[r2SCAN] CsLaZnF6 [No. 149]: atomic volume = 22 Å³/atom
[r2SCAN] Ga2SiSe [No. 8]: atomic volume = 23 Å³/atom
[Tersoff (force field)] 51R-SiC [R3m], +2.4% uniaxial strain along [0001]: atomic volume = 10 Å³/atom; vs experiment: unstrained SiC (51-layer polytype, R3m): volume = 10.34 Å³/atom (diffraction)
[r2SCAN] RuNi3Rh3Al [No. 160]: atomic volume = 13 Å³/atom